Simulation summary

compound  symmetry  system  functional  result  experiment
orthorhombic Y2WO6  P2_12_12_1  -  DFT (r2SCAN)  E_f -3.31 eV per atom  Y2WO6 (P2/c): formation enthalpy -2929 kJ/mol
orthorhombic Cs2NbO3F  Amm2  -  r2SCAN+rVV10  V/N 18.3 Å³/atom  -
hexagonal TiMoNi6  P-6m2  -  DFT (PBEsol)  density 9.06 g/cm^3; DOS at the Fermi level 0.58 per eV per atom  -
orthorhombic Li2MgCl4  Pna2_1  -  DFT (r2SCAN)  high-frequency dielectric constant 2.36; min ω_opt(Γ) 33 cm^-1; top of the phonon spectrum at Γ with the LO–TO correction applied 426 cm^-1  -
cubic Ho2TcAl  Fm-3m  -  DFT (r2SCAN)  density 8.89 g/cm^3; DOS at the Fermi level 0.577 per eV per atom  -
tetragonal PrRh2Si2(001) surface  I4/mmm  another termination  DFT (r2SCAN)  work function φ 2.45 eV  -
antiperovskite Sc3SnC  -  -  phonons alone in r2SCAN, at 300 K  electron mean free path λ at 300 K (r2SCAN) 8.0 nm  -
monoclinic Li2MoO4  C2/c  -  hybrid DFT (HSE06)  computed electronic band gap 4.55 eV  -
antiperovskite Mg3SbN  -  -  DFT (r2SCAN)  static dielectric constant ε0 25.0  -
triclinic Zn2AlTeCl5  P1  -  r2SCAN+rVV10  V/N 27.2 Å³/atom  -
monoclinic KNaSb2S4  P2/c  -  r2SCAN+rVV10  mean refractive index change per unit pressure 76.42 10⁻³ per GPa; stress-optical constant C_max 106.8 per TPa; maximum acousto-optic figure of merit M2 for longitudinal waves 322.2 10⁻¹⁵ s³/kg; maximum Brillouin figure of merit n⁷p²/(ρv) 6895.3 10⁻⁹ m² s/kg  -
tetragonal Ac2PdTl4In4  P4/mmm  -  PBEsol with the coupling to phonons  Sommerfeld constant γ 16.40 mJ/(mol K²)  -
CaCuSb2  P4/nmm  -  r2SCAN+rVV10, from the optical spectrum  ωp,intra 4.95 eV  -
monoclinic SnI2  C2/m  -  hybrid DFT (HSE06)  computed smallest valence-to-conduction band separation at the same k-point 2.39 eV  SnI2 (layered 2H-PbI2 type (1T) monolayer, P-3m1): band gap 2.9 eV (monolayer, film, scanning tunnelling spectroscopy)
triclinic Sr2ZrSi3O10  P-1  -  hybrid DFT (HSE06)  computed electronic band gap 6.09 eV  -
triclinic Te7O12F4  P1  -  r2SCAN+rVV10  density 5.62 g/cm^3; energy relative to the most stable decomposition products 35 meV/atom; cohesive energy Ec 3.76 eV per atom  -